Simulation summary

As measured, Mg0.25Zn0.75O (alloy, wurtzite, P63mc) has a band gap of 3.8 eV (film, 300 K, optical absorption). At the PBE0 level, monoclinic MgZn₃O₄ (Cm, #8) (ε_biaxial = -2.4%, strain plane (11-20)) shows a calculated largest energy gap near the Fermi level of 3.676 eV and a calculated gap between the highest occupied and lowest unoccupied levels of 3.676 eV.
According to PBEsol, the (110) B2 RuZr surface (Pm-3m, #221) (slab thickness = 9.1 Å) has a surface formation energy of 2.3 J m-2.
At the PET-OMAD-S (machine-learned potential) level, a P-for-C substitution (P_C) (next to 1 Nb and 5 Ta) in orthorhombic Ta₃NbC₄ (Cmmm, #65) (substituted fraction x = 1/16) shows a substitution energy of 1.3 eV.
According to PET-OMAD-S (machine-learned potential), a neutral vacancy on the Ag sublattice (V_Ag) in rhombohedral MgAg (R-3m, #166) (magnesium-rich, 32 atoms/cell) has a defect formation enthalpy ΔHf of 0.7 eV.
At the PBEsol level, rhombohedral Ti₃SnO₈ (R-3, #148) shows an E_f of -2.6 eV atom⁻¹.
According to WC, the (001) surface of rutile WO2 (P42/mnm) (6.8 Å film) has a DOS near EF (about ±0.2 eV) of 0.168 states/eV per atom.
At the WC level, a neutral Al-on-Sn antisite (Al_Sn) in rhombohedral Ti₄Mo₂AlSn (R-3m, #166) (32-atom simulation cell) shows a DOS near EF (about ±0.4 eV) of 0.640 states/eV per atom.
According to HSE06@PBE, a neutral vacancy on the Pt sublattice (V_Pt) in cubic cesium chloroplatinate (Fm-3m, #225) (36-atom simulation cell) has a calculated gap between the highest occupied and lowest unoccupied levels of 1.888 eV.
According to optB88-vdW, Pd2Se3S (Pc) (remark: doubtful) has a DOS near EF (about ±0.4 eV) of 0.230 states/eV per atom.
Experiment gives Bi2Te3 (R-3m) an ionisation energy of 5.3 eV (photoemission threshold). According to PBE+D3(BJ), a 2D form of rhombohedral bismuth(III) telluride (R-3m, #166) (1 layer thick) has a VBM depth below vacuum of 5.4 eV.
According to PBE, orthorhombic WGeSi (Cmcm, #63) has an E_f of -0.1 eV atom⁻¹.
According to AM05, monoclinic Na₄Mg₄SbP₃ (Cm, #8) (remark: doubtful: the gap is so narrow that the bands may be inverted) has an effective mass of electrons of 0.12 m0.
According to LDA, the (11-20) hexagonal iron(II) selenide surface (slab thickness = 3.8 Å) has a net magnetic moment μ of 1.8 μB per atom.
According to PBE, monoclinic HfSnO₄ (P2₁/c, #14) (remark: doubtful: it includes the strain energy of another functional's geometry) has an E_f of -2.5 eV atom⁻¹.
According to PBE+D3(BJ), trigonal NbMo₃S₇Se (P3m1, #156) has a DOS near EF (about ±0.4 eV) of 0.190 states/eV per atom.
At the PBE level, a neutral vacancy on the C sublattice (V_C) in α-cristobalite-like carbon dioxide (24-atom simulation cell) shows a calculated largest energy gap near the Fermi level of 6.118 eV and a calculated gap between the highest occupied and lowest unoccupied levels of 0.000 eV.
At the PBE+D3(BJ) level, a neutral Se-on-W antisite (Se_W) in hexagonal WMoSe₄ (P-6m2, #187) (24-atom simulation cell) (remark: doubtful) shows a cell spin magnetic moment of 0.118 μ_B and a largest on-site spin moment of 0.049 μ_B.
According to rVV10, a 2D form of orthorhombic palladium disulfide (4-layer stack) has an energy of cleavage of 0.5 J m-2.
According to LAK, an In-for-Hg substitution (In_Hg) in rhombohedral CdHgTe₂ (R3m, #160) (substituted fraction x = 1/7) (remark: doubtful: it includes the strain energy of another functional's geometry) has a substitution energy of -0.8 eV.
At the r²SCAN+D3(BJ) level, a 2D form of rhombohedral HfZr₂Se₆ (R-3, #148) (2-layer stack) shows a mean nearest-neighbor separation of 2.674 angstrom, a thickness t measured between outermost atomic centres of 9.333 angstrom and a mean spacing of neighbouring layers of 6.205 angstrom.
At the PET-OMAD-S (machine-learned potential) level, CuSnP2 (I-42d) shows an E_f of 0.0 eV atom⁻¹.
At the PBE level, the (11-20) w-indium(III) nitride surface (slab thickness = 7.2 Å) shows a mean nearest-neighbor separation of 2.121 angstrom, a slab thickness between the outermost nuclei of 5.454 angstrom and a minimum interatomic distance of 2.084 angstrom.
At the r²SCAN level, the (100) surface of Mn2Fe2Co (C2/m) (17.2 Å film) shows a DOS near EF (about ±0.2 eV) of 0.735 states/eV per atom, a spin polarization near the Fermi level of 24.74 % and a largest on-site spin moment of 3.520 μ_B.
At the MACE-MPA-0 (machine-learned potential) level, the (010) surface of TiSnO4 (Cmmm) (10.1 Å film) shows a surface formation energy of 0.8 J m-2.
As measured, GaP (phase not stated) has a band gap of 2.26 eV (indirect, p-type). At the HSE06@PBE level, the (0001) surface of GaP (R-3m) (6.3 Å film) shows a calculated bandgap energy of 2.2 eV.
As measured, CoFe (Pm-3m) has an ordered moment of 2.8 μB (for Fe, ordered alloy, approximate, neutron diffraction and magnetization). At the PBEsol level, monoclinic CoFe (P2₁/m, #11) shows a DOS near EF (about ±0.2 eV) of 0.884 states/eV per atom, an average electron speed at the Fermi level of 3.227 10⁵ m/s, a spin polarization near the Fermi level of -65.67 % and a largest on-site spin moment of 2.655 μ_B.
In experiments on undoped HfNCl (β, R-3m), the band gap is 3.5 eV (indirect, approximate). At the HSE06@PBE level, C substituting for N in HfNCl (R-3m) (under +1.6% of biaxial strain in the (0001) plane (on the ordered crystal's own axes), 1 in 8) shows a calculated largest energy gap near the Fermi level of 1.716 eV, a calculated gap between the highest occupied and lowest unoccupied levels of 1.213 eV, a cell spin magnetic moment of 1 μ_B and a largest on-site spin moment of 0.170 μ_B.
At the PBE level, the (11-20) trigonal InAlAsSb surface (P3m1, #156) (slab thickness = 6.5 Å) shows a VBM depth below vacuum of 5.1 eV.
At the MACE-MPA-0 (machine-learned potential) level, NbV3O10 (Pm) (remark: doubtful: it relaxed to a cell whose proportions differ from the given one's by over 8%) shows a mean atomic volume of 16 Å3/atom.
According to PBEsol, the (11-20) layered LiMoO₂ surface (R-3m, #166) (slab thickness = 6.9 Å) has a work function Φ of 3.5 eV.
At the PBEsol level, the (100) tetragonal CaNiGeH surface (P4/nmm, #129) (slab thickness = 5.9 Å) shows a slab thickness between the outermost nuclei of 4.166 angstrom and a minimum interatomic distance of 2.220 angstrom.
According to r²SCAN, the (110) surface of 3C-SiC (F-43m) (6.2 Å film, hydrogen-capped) has an E_vac − E_CBM of 2.5 eV.